{"formula": "Zr6CN5", "sg": "C2/m", "xc": "PW91", "electronic density of states near the Fermi level (within about 0.4 eV) [states/eV per atom]": 0.293}
{"formula": "bcc lithium metal", "observed": "shear modulus = 4.24 GPa, Young's modulus = 11.7 GPa (bcc), C11 = 13.5 GPa (bcc, 298 K), C12 = 11.44 GPa (bcc, single crystal, 298 K), C44 = 8.78 GPa (bcc, single crystal, 298 K)", "xc": "r²SCAN", "electronic density of states near the Fermi level (within about 0.4 eV) [states/eV per atom]": 0.448, "shear modulus (VRH average) [GPa]": 4.31, "Hill-averaged Young's modulus [GPa]": 11.65, "elastic constant C11 [GPa]": 14.31, "elastic constant C12 [GPa]": 12.66, "elastic constant C44 [GPa]": 10.72}
{"formula": "SbAs₄", "sg": "C2/m", "xc": "GGA-PBE", "electronic density of states near the Fermi level (within about 0.4 eV) [states/eV per atom]": 0.153}
{"formula": "Al₆TaTi", "sg": "Cmmm", "xc": "DFT-LDA", "electronic density of states near the Fermi level (within about 0.4 eV) [states/eV per atom]": 0.311}
{"formula": "Si₄C₃Ge", "sg": "Amm2", "xc": "LAK", "electronic density of states near the Fermi level (within about 0.4 eV) [states/eV per atom]": 0.088}
{"formula": "NbTa₂C₃", "sg": "P3̄m1", "case": "neutral V(C) center (next to 3 Nb and 3 Ta), 24-atom supercell", "xc": "optB88-vdW", "electronic density of states near the Fermi level (within about 0.4 eV) [states/eV per atom]": 0.366}
{"formula": "FeB-type titanium monosilicide", "case": "Ge(Si) center, 25% Ge substitution", "xc": "rSCAN", "electronic density of states near the Fermi level (within about 0.4 eV) [states/eV per atom]": 0.371}
{"formula": "Nb₂Ta₃TiN₆", "sg": "Pm", "case": "neutral V(Ta) center (site 3 of 3), 24-atom supercell", "xc": "GGA-PBE", "remark": "doubtful: the average over energy may be far from the value at the Fermi level itself, and can even change the other way", "electronic density of states near the Fermi level (within about 0.4 eV) [states/eV per atom]": 0.272}
{"formula": "CuIr", "sg": "P4/mmm", "xc": "revPBE", "electronic density of states near the Fermi level (within about 0.4 eV) [states/eV per atom]": 1.416, "direction-averaged Drude plasma frequency [eV]": 7.277, "Drude ħω_p (ab-plane component) [eV]": 7.961, "free-carrier plasma energy in the c direction [eV]": 5.666, "directionally averaged resistivity–mean free path product [10⁻¹⁶ Ω m²]": 4.505, "basal-plane resistivity scaling figure of merit (ρ_0λ) [10⁻¹⁶ Ω m²]": 3.988}
{"formula": "cubic Laves phase Fe₂Zr", "case": "Ta(Zr) center, 25% Ta substitution", "xc": "GGA-PBE", "electronic density of states near the Fermi level (within about 0.4 eV) [states/eV per atom]": 0.912, "spin polarization P close to the Fermi level [%]": -15.12, "total magnetization of the cell [μ_B]": 12.14, "highest spin moment of any atom [μ_B]": 1.849}
{"formula": "HfMoCN", "sg": "P3m1", "xc": "GGA-PBE", "electronic density of states near the Fermi level (within about 0.4 eV) [states/eV per atom]": 0.398}
{"formula": "TiZr₂HfN₄", "sg": "P4/mmm", "case": "neutral Hf(Ti) center, 32-atom supercell", "xc": "r²SCAN", "electronic density of states near the Fermi level (within about 0.4 eV) [states/eV per atom]": 0.336}
{"formula": "Ag₃CuCo₄", "sg": "P6̄m2", "xc": "DFT-LDA", "electronic density of states near the Fermi level (within about 0.4 eV) [states/eV per atom]": 1.160, "spin polarization P close to the Fermi level [%]": -70.59, "highest spin moment of any atom [μ_B]": 1.621, "ΔH_mix relative to CoAg (P6̄m2) and CoCu (P6̄m2) [meV/atom]": 21.58}
{"formula": "Ta2Nb2C3", "sg": "Cm", "xc": "GGA-PBEsol", "electronic density of states near the Fermi level (within about 0.4 eV) [states/eV per atom]": 0.354}
{"formula": "TaSSe", "sg": "P3m1", "case": "neutral V(Se) center (site 1 of 4), 36-atom supercell", "xc": "PBE+D3(BJ)", "remark": "doubtful", "electronic density of states near the Fermi level (within about 0.4 eV) [states/eV per atom]": 0.612}
{"formula": "BiSr₂Ba₂Sb", "sg": "Imm2", "xc": "GGA-PBEsol", "electronic density of states near the Fermi level (within about 0.4 eV) [states/eV per atom]": 0.506, "ΔH_mix relative to Ba₄BiSb (I4mm) and Sr₄BiSb (I4mm) [meV/atom]": 15.99}
{"formula": "W3Mo2C2P3", "sg": "P3m1", "case": "Ta substituting for Mo (site 2 of 2), 16.7% Ta", "xc": "SCAN", "electronic density of states near the Fermi level (within about 0.4 eV) [states/eV per atom]": 0.328}
{"formula": "MoHfN₂", "sg": "P6̄m2", "case": "C(N) center, 25% C substitution", "xc": "GGA-PBE", "electronic density of states near the Fermi level (within about 0.4 eV) [states/eV per atom]": 0.494}
{"formula": "Al₅Mo", "sg": "P6₃22", "xc": "r²SCAN", "electronic density of states near the Fermi level (within about 0.4 eV) [states/eV per atom]": 0.189}
{"formula": "3R-NbS2", "sg": "R3m", "case": "Cl substituting for S (site 1 of 2), 12.5% Cl", "xc": "GGA-PBE", "electronic density of states near the Fermi level (within about 0.4 eV) [states/eV per atom]": 0.514}
{"formula": "FeAl", "sg": "R-3m", "observed": "FeAl (Pm-3m): ordered moment = 0 μB (for Fe)", "xc": "GGA-PBE", "electronic density of states near the Fermi level (within about 0.4 eV) [states/eV per atom]": 1.051, "spin polarization P close to the Fermi level [%]": -65.22, "highest spin moment of any atom [μ_B]": 0.734}
{"formula": "VZrHfN₃", "sg": "P3̄m1", "case": "Ti(Zr) center, 16.7% Ti substitution", "xc": "revPBE", "remark": "doubtful: the cells may differ in a second way, such as a distortion that only some of them made, so their differences needn't come from the stated change", "electronic density of states near the Fermi level (within about 0.4 eV) [states/eV per atom]": 0.470}
{"formula": "Si₅Ge₃Sn₂", "sg": "R3m", "case": "Sb(Sn) center (next to 4 Si), 25% Sb substitution", "xc": "GGA-PBEsol", "electronic density of states near the Fermi level (within about 0.4 eV) [states/eV per atom]": 0.222}
{"formula": "InTe", "sg": "I4/mmm", "case": "under +1% of biaxial strain in the (001) plane", "xc": "GGA-PBE", "electronic density of states near the Fermi level (within about 0.4 eV) [states/eV per atom]": 0.425}